DFT results

With Stillinger-Weber (force field), we obtain for Zn₅S₂Se₂Te (Imm2) (remark: without LO-TO splitting) a highest zone-center phonon frequency of 443 cm-1.
Calculations on tsumoite (BiTe) with PBE+D3(BJ) yield a lattice constant a of 4.425 Å and a lattice constant c of 23.83 Å. As measured, it has a = 6.47 Å (298 K).
Calculations on NaLi₃Nb₄O₁₂ (R3) with rSCAN (remark: doubtful: it includes the strain energy of another functional's geometry) yield a formation energy of -2.84 eV/atom.
With r²SCAN+D3(BJ), we obtain for neutral interstitial aluminum in Mg₃GaAlO₆ (R3m) (44-atom simulation cell, with respect to the elemental phases) (remark: doubtful: it includes the strain energy of another functional's geometry) a formation energy of 2.42 eV.
Calculations on a neutral Cd vacancy (site 1 of 5) in Cd5ZnSe3Te3 (Cm) (36-atom cell, from the pure elements) with r2SCAN meta-GGA yield a formation energy of 3.16 eV.
With rSCAN, we obtain for TaMoO₄ (Pm) (remark: doubtful: it includes the strain energy of another functional's geometry) a formation energy of -2.27 eV/atom.
With rev-vdW-DF2, we obtain for CdI2-type FeBr₂ a calculated band gap of 0.00 eV.
With DFT (PBEsol), we obtain for LaSi₂TaO₈ (I4̄m2) (remark: doubtful) a mean electron effective mass of 2.15 m_e.
Calculations on a neutral magnesium vacancy (7-fold site) in RbMg₄ScAs₄ (P2/m) (30-atom simulation cell, with respect to the elemental phases) with SevenNet-0 (machine-learned potential) yield a formation energy of 1.90 eV.
Calculations on an atomically thin sheet of CdI₂ (R3m) (3 layers thick) with HSE06+D3(BJ) yield a calculated smallest direct gap of 3.447 eV. When CdI2 (P63mc) is measured, the smallest direct gap is 3.8 eV (at an unstated temperature, by optical reflectivity, on a single crystal).
With MACE-MPA-0 (machine-learned potential), we obtain for the (010) surface of nisbite (NiSb₂) (6.3 Å thick film) a surface energy of 0.60 J/m2.
With DFT (PBEsol), we obtain for the (101̄1) surface of AuAg₂ (P3̄m1) (9.6 Å thick film) a density of states within about 0.2 eV of the Fermi level of 0.286 states/eV per atom.
With r2SCAN meta-GGA, we obtain for PdPtSTe (R3m) a density of states within about 0.4 eV of the Fermi level of 0.512 states/eV per atom.
Calculations on ScAlB₂N₄ (P3m1) with DFT (PBEsol) yield a mean electron effective mass of 1.12 m_e.
With r2SCAN meta-GGA, we obtain for PbSi₃C₃Sn (Pm) a density of 5.950 g/cm³, a mean distance to the nearest neighbour of 2.007 Å, a lattice constant a of 5.763 Å, a lattice constant b of 3.227 Å, a lattice constant c of 13.47 Å and a β of the conventional cell of 96.05 °.
With PBE+D3(BJ), we obtain for an atomically thin sheet of Bi₂Te₂S (R3̄m) (1-layer) a cleavage energy of 0.43 J/m2.
With PW91, we obtain for ordered Hf₀.₅Ti₀.₅Si₂ (F222) (remark: doubtful: it includes the strain energy of another functional's geometry) a formation energy of -0.47 eV/atom.
Calculations on the (010) surface of Al2B2N3P (Cm) (6.7 Å film) with DFT (PBE) yield a calculated band gap of 1.58 eV.
Calculations on the (010) surface of Ba₃P₄ (Fdd2) (9.2 Å thick film) with PBE+D4 yield an electron affinity of 1.99 eV.
Calculations on TaWS₂Se₂ (P6̄m2) with PBE+D3(BJ) yield an elastic constant C44 of 15.84 GPa and a Poisson's ratio (Hill average) of 0.233.
With PBE+D3(BJ), we obtain for tellurium-site chlorine (next to 3 Ga) in InGa₃Te₂Se₂ (P3m1) (1-in-8 replacement) a lattice constant a of 3.988 Å, a lattice constant c of 16.34 Å, a mean distance from the doped site to its 3 nearest neighbours of 2.598 Å and a change in volume per atom of -0.071 %.
Calculations on the (10-10) surface of TaN (P-62m) (10.6 Å film) with r2SCAN meta-GGA yield a density of states within about 0.2 eV of the Fermi level of 0.375 states/eV per atom.
Calculations on nitrogen-site oxygen in willemite-II Si₃N₄ (1-in-16 replacement) with DFT (PBE) (remark: doubtful) yield a net spin moment of the cell of 0.191 μB and a largest spin moment on one atom of 0.012 μB.
With DFT (PBEsol), we obtain for the (111) surface of K2PtCl6-type Rb₂WCl₆ (22.7 Å thick film) a work function of 4.00 eV.
With DFT (PBEsol), we obtain for the (010) surface of Fe₃Co (Cmmm) (8.1 Å thick film) a density of states within about 0.2 eV of the Fermi level of 0.914 states/eV per atom, a spin polarisation near the Fermi level of -52.38 % and a largest spin moment on one atom of 2.742 μB.
With DFT-LDA, we obtain for Ti₃Mo₃Co₇ (R3m) (remark: doubtful: it includes the strain energy of another functional's geometry) a formation energy of -0.26 eV/atom.
With PBE+D3(BJ), we obtain for an atomically thin sheet of alpha-SnO (3 layers thick) an ionization energy of 4.30 eV. When SnO (P4/nmm) is measured, the ionisation energy is 4.65 eV (film, p-type, measured in air, photoelectron spectroscopy in air).
Calculations on the (001) surface of alpha-PbO2-type SnO₂ (Pbcn) (5.2 Å thick film) with HSE06@PBE yield a calculated smallest direct gap of 2.429 eV. Experiment gives SnO2 (Pbcn) a band gap of 3.74 eV (film, optical transmission).
With HSE06@PBE, we obtain for the (112̄0) surface of ordered ZnS₀.₇₅Se₀.₂₅ (P3m1) (9.5 Å thick film) an electron affinity of 3.05 eV.
Calculations on an atomically thin sheet of SbBr₃ (C2/m) (1-layer) with PBEsol+D3(BJ) yield an ionization energy of 6.71 eV.
With PBE+D3(BJ), we obtain for AuCl (I4₁/amd) a formation energy of -0.20 eV/atom. In the lab, it shows a formation enthalpy of -35.2 kJ/mol (298 K).
With TPSS, we obtain for Sn₂PbGe₃Si₄ (Pm) (remark: doubtful: it includes the strain energy of another functional's geometry) a formation energy of 0.22 eV/atom.